Calculated properties

Ge2As2Te5 (space group P-3m1, No. 164), uniaxial strain ε = -0.5% along [11-20] by rev-vdW-DF2 → ⟨ε_⊥⟩ 0.155 %
HfTa5N6 (space group P-31m) by DFT-PBE → mean atomic volume 11.1 Å3/atom
In2AlAs2Sb (space group Imm2, No. 44) by r2SCAN+rVV10 → E_f -0.32 eV atom⁻¹
Ag (space group R-3m, No. 166), at 8 GPa by MS2 → electronic density of states near the Fermi level (within about 0.2 eV) 0.268 states/eV per atom, ⟨v_F⟩ 13.10 10⁵ m/s
B2NP (space group P3m1, No. 156) by DFT-r2SCAN → hole effective mass m_h* harmonically averaged over directions 0.308 m_e
SnGeO2 (space group P4/nmm, No. 129), biaxial ε_∥ = +3%, (001) plane by r2SCAN+rVV10 → E_strain 17.61 meV atom⁻¹, half-trace of the in-plane stress tensor (compression negative) 6.031 GPa
MoSSe, 2D sheet, +3.6% uniaxial strain along the shortest lattice vector by PET-OMAD-S (machine-learned potential) → lowest zone-center optical phonon frequency (negative if imaginary) 195.5 cm⁻¹
Sn3Ge2SiN8 (space group Pm), -1.5% uniaxial strain along [100] by DFT-PBE → maximum first-shell bond length around nitrogen 2.058 Å, ⟨ε_⊥⟩ 0.439 %
Eu3CdO4 (space group Pm-3m, No. 221) by DFT-PBE → magnetic moment 2.57 μ_B/atom
Al2W3 (space group C2/m, No. 12), at the lattice parameters of Ti2W3 by AM05 → calculated band gap E_g 0.00 eV
anti-CdI2-type Ti2O (space group P-3m1) by DFT (LDA) → electronic density of states near the Fermi level (within about 0.2 eV) 0.363 states/eV per atom, ⟨v_F⟩ 3.601 10⁵ m/s
NbReCo2P2 (space group Pmn21) by DFT-PBE → E_f -0.63 eV atom⁻¹
NaCu3O2 (space group R-3m) by SevenNet-0 (machine-learned potential) → E_f -0.68 eV atom⁻¹
Al4SbAs3 (space group P-43m, No. 215) by revTPSS → mean atomic volume 24.5 Å3/atom
HfVN2 (space group P-6m2), +1.2% biaxial strain in the (0001) plane by PET-OMat-S (machine-learned potential) → E_strain 4.353 meV atom⁻¹, half-trace of the in-plane stress tensor (compression negative) 5.667 GPa
In2GaAl3P6 (space group Cm), -1% uniaxial strain along [010] by DFT-PBEsol → E_strain 0.782 meV atom⁻¹, uniaxial normal stress (compression negative) -1.124 GPa
La5AgPb3 (space group P63/mcm, No. 193), biaxial ε_∥ = +2.4%, (10-10) plane by DFT-PBE → mean atomic volume 33.7 Å3/atom
GeSi2N4 (space group Pm, No. 6), at 10 GPa by GFN1-xTB (tight binding) → average electron effective mass 0.94 m_e
Ge7SeTe6 (space group R3, No. 146), biaxial ε_∥ = -1.2%, (0001) plane by DFT-PBEsol → average electron effective mass 0.12 m_e
YScSi2O7 (space group C2/c, No. 15), ordered C2 structure with 33% unlike-atom pairs by DFT-PBEsol → mean atomic volume 12.2 Å3/atom
NbTi3Si4 (space group Pmmm, No. 47) by PET-OMAD-S (machine-learned potential) → lowest zone-center optical phonon frequency (negative if imaginary) -31.88 cm⁻¹
stishovite (SiO2) (space group P42/mnm) by MACE-MPA-0 (machine-learned potential) → Voigt–Reuss–Hill shear modulus 202.3 GPa, E_Hill 489.5 GPa, C11 410.3 GPa, C12 165.9 GPa, C13 193.1 GPa, C33 682.5 GPa; vs measured: shear modulus = 220 GPa (stishovite, 298 K, Voigt-Reuss-Hill average), Young's modulus = 536.2 GPa (single crystal, Hill average of measured single-crystal constants), C11 = 453 GPa (stishovite (rutile structure), 298 K), C12 = 211 GPa (stishovite (rutile structure), 298 K), C13 = 192 GPa (single crystal, Brillouin scattering), C33 = 775 GPa (stishovite, Brillouin scattering)
HfZr3CN3 (space group Amm2, No. 38), uniaxial strain ε = -3.6% along [001] by PET-OMat-S (machine-learned potential) → mean atomic volume 12.0 Å3/atom
Ni4GeSi3 (space group R3, No. 146), -1.5% (11-20) biaxial strain, out-of-plane dimension fixed by DFT-PBEsol → electronic density of states near the Fermi level (within about 0.2 eV) 0.323 states/eV per atom, E_strain 6.984 meV atom⁻¹, half-trace of the in-plane stress tensor (compression negative) -6.716 GPa